First-principles data

At the DFT-LDA level, hexagonal CeSF (cerium fluorosulfide) in P6$_3$/mmc shows a magnetization M of 0.32 μB/atom.

At the LDA (VWN) level, PuAl3 in Pm-3m shows a magnetization M of 0.00 μB/atom.

At the GGA-PBEsol level, orthorhombic Co$_7$LiCu$_4$ in Pmm2 shows a magnetization M of 0.88 μB/atom.

According to r2SCAN meta-GGA, rutile VO2 in P42/mnm (spins up-down-up-down) has a magnetization M of 0.00 μB/atom.

According to r2SCAN meta-GGA, tetragonal Ta$_2$FeCu in P4/mmm (in the unit cell of Hf$_2$FeCu) has a magnetization M of 0.31 μB/atom.

According to r2SCAN meta-GGA, orthorhombic MnFePtNi$_5$ in Amm2 (under uniaxial strain of +2% in the [100] direction) has a magnetization M of 1.35 μB/atom.

According to HSE06 hybrid DFT, cubic Ba$_2$RuZnO$_6$ in Fm-3m (remark: not the ground state) has a magnetization M of 0.20 μB/atom.

According to HSE06 hybrid DFT, MnCoB2 in Pmc21 (at 6 GPa) (remark: doubtful: the cell isn't fully relaxed) has a magnetization M of 1.16 μB/atom. Experiment gives Co0.5Mn0.5B (alloy, Pnma) at ambient pressure a saturation moment per atom of 0.4245 μB (VSM).

At the r2SCAN meta-GGA level, tetragonal NbWFe$_2$Co$_8$ in P-4m2 (+0.75% isotropic strain within the (100) plane) shows a magnetization M of 1.37 μB/atom.

According to r2SCAN meta-GGA, triple perovskite barium cobalt niobate (under +6.75% shear between [0001] and [11-20]) has a magnetization M of 0.20 μB/atom. Experiment gives unstrained Ba3CoNb2O9 (P-3m1) a saturation moment per atom of 0.14 μB (powder, in a saturating field, 0.64 K, high-field VSM).

According to r2SCAN-L, Fe2Au3Ge in P63/mmc has a magnetization M of 1.03 μB/atom.

According to DFT-LDA, monoclinic La$_4$VP$_2$Se in P2/m (remark: not the ground state) has a magnetization M of 0.49 μB/atom.

At the DFT-LDA level, orthorhombic V$_3$Mn$_4$Si in Pmmm shows a magnetization M of 0.12 μB/atom.

At the GGA-PBEsol level, rhombohedral RbCrSe$_2$ in R-3m (up-down-up-down spin configuration) shows a magnetization M of 0.00 μB/atom.

According to mBEEF, hexagonal Nb$_3$Co$_3$Ge$_2$Si in P-62m has a magnetization M of 0.22 μB/atom.

At the r2SCAN meta-GGA level, Am4AsP3 in Pm-3m shows a magnetization M of 3.00 μB/atom.

At the HISS level, Fe3As2O8 in P-1 (+2% biaxial strain in the (001) plane) shows a magnetization M of 0.92 μB/atom.

According to GGA-PBEsol, Co3PtNi2 in I41/amd (+2.4% biaxial strain in the (001) plane, other dimensions held) has a magnetization M of 1.16 μB/atom.

At the HSE12 level, rhombohedral Fe$_3$Cu$_4$ in R3 (+3% isotropic strain within the (10-10) plane) (remark: doubtful: the cells may be in different spin or electronic states, so their differences needn't come from the stated change) shows a magnetization M of 1.36 μB/atom.

At the r2SCAN+SOC level, Pd2NiIn in P4/mmm shows a magnetization M of 0.17 μB/atom.

According to AM05, Mn3CoPtNi in P4mm has a magnetization M of 2.22 μB/atom.

At the GGA-PBEsol level, triclinic CrNi$_2$S$_4$ in P-1 (in the unit cell of CrV$_2$S$_4$) shows a magnetization M of 0.00 μB/atom.

At the DFT-LDA level, orthorhombic MnS$_2$ (manganese disulphide) in Fmm2 shows a magnetization M of 0.41 μB/atom.

According to WC, tetragonal TiCoNi$_2$Ge$_2$ in P4mm has a magnetization M of 0.25 μB/atom.

According to r2SCAN-L, tetragonal FePt$_4$Pd$_3$ in I4/mmm has a magnetization M of 0.72 μB/atom.

According to rMS-RPBEl, hexagonal VNiBi in P6$_3$/mmc (remark: not the ground state) has a magnetization M of 0.67 μB/atom.

According to GGA-PBEsol, trigonal BaCo$_2$F$_6$ in P-31m has a magnetization M of 0.67 μB/atom.

According to rev-vdW-DF2, MnRuBr6 in C2/m (-2.4% biaxial strain in the (010) plane) has a magnetization M of 0.67 μB/atom.

At the mBEEF level, monoclinic Co$_4$PtNi$_3$ in C2/m (-2.25% isotropic strain within the (100) plane) shows a magnetization M of 1.22 μB/atom.

At the r2SCAN meta-GGA level, CoMo2Ni3GeSi5 in P4mm shows a magnetization M of 0.11 μB/atom.

At the DFT-LDA level, Fe2Co3Ge in P-3m1 shows a magnetization M of 1.47 μB/atom.

According to DFT-LDA, awaruite (Ni$_3$Fe) has a magnetization M of 1.14 μB/atom. When Ni3Fe (Pm-3m) is measured, the saturation moment per atom is 1.22 μB (single crystal, 300 K, atomically ordered, volume magnetization).